Within RPA@r2SCAN, B2SbP (space group Pmc2_1) is found to have a formation energy of -0.03 eV per atom.
Within DFT (r2SCAN), IrCoSi (space group P4/nmm) (remark: doubtful: a missing or small moment may come from starting with too little spin, or none) is found to have a formation energy of -0.35 eV per atom.
Within DFT (PBEsol), Ti4NiPt intermetallic (space group P4/mmm) ((1,1) superlattice) is found to have a volume of 14.9 Å³ per atom.
TaWRu4In2 intermetallic (space group R-3m) ((2,2) superlattice) was studied in DFT (r2SCAN), where its density of states within about 0.4 eV of the Fermi level equals 0.807 states/eV per atom.
Within DFT (PBEsol), CrCu3 intermetallic (space group Pm-3m) (remark: not the ground state; doubtful) is found to have a formation energy of 0.28 eV per atom.
Mo2FeCoIr4 intermetallic (space group Pmmm) ((1,1) superlattice) was studied in DFT (PBEsol), where its calculated band gap equals 0.00 eV.
As measured, CeO2 (Fm-3m) has a band gap of 3.2 eV (approximate value). Within DFT (LDA), cubic ceria is found to have a calculated band gap of 1.98 eV.
Within HSE06+D3, a 2D sheet of PbZnSeTe (bilayer, parallel stacking, Se over Zn) (remark: doubtful) is found to have an electron affinity of 4.23 eV.
Within MACE-MPA-0 (machine-learned potential), Zr2SnPt intermetallic (space group C2/m) ((2,2) superlattice) is found to have a shear modulus (Hill average) of 37.04 GPa, a Young's modulus (Hill average) of 100.9 GPa, a Poisson's ratio (Hill average) of 0.363, a longitudinal speed of sound in a polycrystal of 4.225 km/s, a transverse speed of sound in a polycrystal of 1.962 km/s and an elastic Debye temperature of 236.9 K.
Within DFT (PBEsol), Cr2TiTe4 (chromium titanium telluride) (space group C2/m) is found to have a magnetic moment of 0.94 μB per atom.
Within OFR2, Sr2Ag2PBi (space group P3m1) is found to have a density of states within about 0.4 eV of the Fermi level of 0.111 states/eV per atom.
Within PET-OMat-S (machine-learned potential), BaSrNi2S6 (space group P-3m1) (2 + 2 superlattice) is found to have a volume of 21.3 Å³ per atom.
Mg4NiPdAl2 intermetallic (space group P-3m1) ((2,2) superlattice) was studied in DFT (r2SCAN), where its volume equals 17.3 Å³ per atom.
Co2Zn2SnGe (space group Amm2) (1 + 1 superlattice) was studied in MACE-MPA-0 (machine-learned potential), where its bulk modulus equals 111 GPa.
ScHBr2 (space group P6_3/mmc) was studied in rev-vdW-DF2, where its formation energy equals -1.56 eV per atom.
La2AlFeO6 (space group R-3m) (2 + 2 superlattice) was studied in vdW-DF2, where its magnetic moment equals 0.27 μB per atom.
Within AM05, SrCaO2 (space group R-3m) (1 + 1 superlattice) is found to have a hole mass (harmonic mean over directions) of 0.837 m_e, a shear modulus (Hill average) of 67.59 GPa, a Young's modulus (Hill average) of 165.6 GPa, a Poisson's ratio (Hill average) of 0.225, a longitudinal speed of sound in a polycrystal of 6.645 km/s and a transverse speed of sound in a polycrystal of 3.959 km/s.
ordered CdSe0.5S0.5 (space group P3m1) ((1,1) superlattice) was studied in PBEsol+D3(BJ), where its shear modulus (Hill average) equals 14.91 GPa, its Young's modulus (Hill average) equals 41.41 GPa, its Poisson's ratio (Hill average) equals 0.388, its longitudinal speed of sound in a polycrystal equals 3.864 km/s, its transverse speed of sound in a polycrystal equals 1.651 km/s and its elastic Debye temperature equals 188.8 K.
Within hybrid DFT (HSE06), HfFeZn2Ag2 intermetallic (space group Imm2) ((1,1) superlattice) is found to have a density of states within about 0.4 eV of the Fermi level of 0.302 states/eV per atom, a spin polarisation near the Fermi level of -48.55 % and a largest spin moment on one atom of 3.190 μB.
As measured, TiAl3 (DO22, I4/mmm) has a formation enthalpy of -146.4 kJ/mol (298 K). D023 titanium trialuminide was studied in DFT (PBEsol), where its formation energy equals -0.42 eV per atom.
Within DFT (LDA), ReWTe4 (rhenium tungsten telluride) (space group P-3m1) ((2,2) superlattice) is found to have a density of states within about 0.4 eV of the Fermi level of 0.547 states/eV per atom and a largest spin moment on one atom of 0.000 μB.
MgHf2 intermetallic (space group R-3m) was studied in PET-MAD-S 1.6 (machine-learned potential), where its shear modulus (Hill average) equals 33.57 GPa, its Young's modulus (Hill average) equals 86.65 GPa, its elastic constant C11 equals 126.5 GPa, its elastic constant C12 equals 53.32 GPa, its elastic constant C13 equals 28.71 GPa and its elastic constant C33 equals 146.4 GPa.
Within WC, hexagonal tungsten carbide is found to have a density of states within about 0.4 eV of the Fermi level of 0.163 states/eV per atom.
Within DFT (PBEsol), RbAuC2 (space group P42/mmc) is found to have an electron effective mass of 0.31 electron masses.
Within WC, ZnWN2 (zinc tungsten nitride) (space group P6_3mc) is found to have a density of states within about 0.4 eV of the Fermi level of 0.051 states/eV per atom.
α-cristobalite germanium dioxide was studied in DFT (r2SCAN), where its hole mass (harmonic mean over directions) equals 2.640 m_e.
HfZrTi2Te8 (hafnium zirconium titanium telluride) (space group P2_1/m) ((2,2) superlattice) was studied in r2SCAN+D3(BJ), where its mean distance from Zr to its 6 nearest neighbours equals 2.874 Å and its mean distance from Hf to its 6 nearest neighbours equals 2.852 Å.
Within DFT (LDA), YLuBiO2 (yttrium lutetium bismuth oxide) (space group Cmmm) ((1,1) superlattice) is found to have a formation energy of -2.94 eV per atom.
In the lab, MnWO4 (P2/c) shows an ordered moment of 4.6 μB (for Mn, at a low temperature, by neutron powder diffraction, on a polycrystal). manganese tungstate (space group P2/c) was studied in hybrid DFT (HSE06) (remark: not the ground state), where its hole mass (harmonic mean over directions) equals 1.026 m_e and its largest spin moment on one atom equals 4.396 μB.
CaZnBiH (calcium zinc bismuth hydride) (space group P3m1) was studied in DFT (PBEsol), where its hole mass (harmonic mean over directions) equals 0.095 m_e.
AgLaPdPtAl2 (space group P2/c) (2 + 2 superlattice) was studied in DFT (r2SCAN), where its density equals 8.562 g/cm³, its mean distance to the nearest neighbour equals 2.681 Å, its lattice constant a equals 7.089 Å, its lattice constant b equals 8.730 Å, its lattice constant c equals 7.550 Å and its β of the conventional cell equals 90.02 °.
Within DFT (PBEsol), AlGaSnBi2 intermetallic (space group P4/nmm) ((1,1) superlattice) is found to have a volume of 25.6 Å³ per atom.